First-principles data

## LaYTe₆ in No. 38, +1% isotropic strain within the (001) plane
LDA results
energy relative to the unstrained cell: 3.025 meV/atom
mean in-plane stress, positive in tension: 1.463 GPa

## ordered Ge₀.₅Si₀.₅O₂ in No. 20, +2% uniaxial deformation along [001]
HSE06@PBE results
computed smallest direct gap: 6.323 eV

## Mo4IrPt2Ag in Pmm2
GGA-PBEsol results
density of states within about 0.2 eV of the Fermi level: 0.703 states/eV per atom

## ordered AlAs₀.₈Sb₀.₂ in No. 119, +1% isotropic strain within the (001) plane
GGA-PBEsol results
strain normal to the (001) plane: -1.043 %

## TaVN2 in P-6, +1.5% uniaxial strain along [1-100]
r²SCAN results
mean transverse strain: -0.382 %

## alpha-quartz SiO2 in P3221, at 4.5 GPa
GW (G0W0 from PBE) results
computed smallest direct gap: 9.511 eV
experiment: SiO2 (P42/mnm) at ambient pressure: optical gap 8.75 eV (single crystal, 290 K, optical absorption threshold)

## ordered ZnS₀.₅Se₀.₂₅Te₀.₂₅ in No. 156
GGA-PBE results
mean electron effective mass: 0.11 m_e

## Hf₄ZrCN₄ in No. 160
GGA-PBEsol results
density of states within about 0.2 eV of the Fermi level: 0.309 states/eV per atom

## FePtNi₂ in No. 51, +2.4% uniaxial deformation along [100]
RPBE results
net magnetic moment: 1.21 μB/atom

## MoVC in P3m1
GGA-PBE results
formation energy: -0.35 eV/atom

## Ru (ruthenium) in No. 225
GGA-PBE results
volume: 14.0 Å³/atom
experiment: Ru (P63/mmc): volume 13.55 Å³/atom (diffraction)

## DyLaRu₆C₄ in No. 191, +1.2% isotropic strain within the (11-20) plane
GGA-PBE results
remark: doubtful
energy relative to the unstrained cell: 5.533 meV/atom

## AlInO₃ in No. 148
r²SCAN results
density: 5.988 g/cm³
mean distance to the nearest neighbour: 1.935 Å
lattice constant a: 5.098 Å
lattice constant c: 14.03 Å
mean distance from the Al site to its 6 nearest neighbours: 1.930 Å

## ordered Hf₀.₅Zr₀.₅S₂, nanosheet, uniaxial ΔL/L_0 = +2% along the in-plane direction orthogonal to a shortest lattice vector
PBE+SOC results
ionization energy: 6.40 eV

## PbHfO₂S in No. 123, at a pressure of 5 GPa
rev-vdW-DF2 results
hole mass (harmonic mean over directions): 0.280 m_e

## MnCoNi₆ in No. 25, +2% uniaxial deformation along [010]
GGA-PBEsol results
density of states within about 0.2 eV of the Fermi level: 1.195 states/eV per atom
spin polarisation near the Fermi level: -56.35 %
largest spin moment on one atom: 3.046 μB
energy relative to the unstrained cell: 3.238 meV/atom
uniaxial stress, positive in tension: 4.663 GPa

## MnMoN₂ in No. 187, using the WMoN₂ cell parameters
WC results
density of states within about 0.2 eV of the Fermi level: 0.656 states/eV per atom
mean Fermi velocity: 1.644 10⁵ m/s
spin polarisation near the Fermi level: 33.00 %
largest spin moment on one atom: 3.191 μB

## ZnSiS3 in R3c
MACE-MPA-0 (machine-learned potential) results
formation energy: -0.38 eV/atom

## CdZnO2 in R3m, -1% biaxial strain in the (0001) plane
PBEsol0 results
computed smallest direct gap: 1.915 eV

## ordered PdNiGe₀.₅Si₁.₅ in No. 6
PET-OMat-S (machine-learned potential) results
formation energy: -0.45 eV/atom

## In₂PO₅ in No. 2, -1.5% isotropic strain within the (001) plane
MACE-MPA-0+D3(BJ) (machine-learned potential) results
energy relative to the unstrained cell: 3.770 meV/atom
mean in-plane stress, positive in tension: -3.192 GPa

## ZrVSiGe in No. 6
GGA-PBEsol results
density of states within about 0.2 eV of the Fermi level: 0.695 states/eV per atom

## HfC in P63mc, -1.5% biaxial strain in the (0001) plane, other dimensions held
GGA-PBE results
remark: doubtful
mean electronic relative permittivity: 14.47

## CSi₇ in No. 156, at a pressure of 3 GPa
GGA-PBEsol results
density of states within about 0.2 eV of the Fermi level: 0.111 states/eV per atom

## layered perovskite Na₂La₂Ti₃O₁₀
LDA results
hole mass (harmonic mean over directions): 1.579 m_e

## ordered Cd₀.₄Zn₀.₆S in No. 160, +3.6% biaxial strain in (0001), no Poisson relaxation
GGA-PBE results
mean electron effective mass: 0.13 m_e

## AgCu₄ in No. 12, +2% biaxial strain in (100), no Poisson relaxation
EAM (force field) results
energy relative to the unstrained cell: 10.14 meV/atom
mean in-plane stress, positive in tension: 5.888 GPa

## Ba₂ZrPbO₆ in No. 123
GGA-PBEsol results
bulk modulus: 142 GPa

## phenacite-type germanium nitride, -1.6% uniaxial deformation along [0001]
HSE06@PBE results
computed band gap: 3.30 eV

## MnVN₂ in No. 166
GGA-PBEsol results
net magnetic moment: 0.79 μB/atom

## AgBP2S6, sheet, +1.5% biaxial strain in its plane
PBEsol+D3 results
remark: doubtful: it relaxed to a cell whose proportions differ from the given one's by over 8%
electron affinity: 4.37 eV

## ordered Al₀.₁₂₅In₀.₁₂₅Ga₀.₇₅As in No. 121, -1% uniaxial deformation along [100]
LDA results
lattice constant c: 22.76 Å
density: 5.308 g/cm³
mean distance to the nearest neighbour: 2.442 Å
shortest distance from Al to its first shell of neighbours: 2.433 Å
longest distance from Al to its first shell of neighbours: 2.433 Å
mean transverse strain: 0.328 %